First-principles data

Compound  Symmetry  System  Functional  Result  measured
WHfO5  Pm  -  MACE-MPA-0 (machine-learned potential)  lowest optical phonon at the zone centre (negative if imaginary) -98.98 cm⁻¹  -
monoclinic HfO2  P21/c  -  optB88-vdW  mean electron mass 1.48 m_e  -
NbZrPb2O6  I4mm  -  MACE-MPA-0 (machine-learned potential)  shear modulus (Hill average) 27.89 GPa; Young's modulus (Hill average) 76.85 GPa; elastic constant C11 172.0 GPa; elastic constant C12 96.49 GPa; elastic constant C13 80.63 GPa; elastic constant C33 114.7 GPa  -
wurtzite InN  P63mc  -  rSCAN  volume 15.6 Å³/atom  volume = 15.39 Å³/atom (diffraction)
LiOH (anhydrous lithium hydroxide)  P4/nmm  +0.75% uniaxial strain along [100]  MACE-MPA-0+D3(BJ) (machine-learned potential)  volume 8.9 Å³/atom  unstrained LiOH (P4/nmm): volume = 9.08 Å³/atom (diffraction)
LuBaLiTeO6  F-43m  -  LDA+U  volume 11.6 Å³/atom  -
NiAs-type MnSb  P63/mmc  -  SevenNet-0 (machine-learned potential)  energy of formation -0.03 eV/atom  formation enthalpy = -27.2 kJ/mol (hexagonal, 298 K)
GaInPAs  Cm  -  SevenNet-l3i5 (machine-learned potential)  energy of formation -0.30 eV/atom  -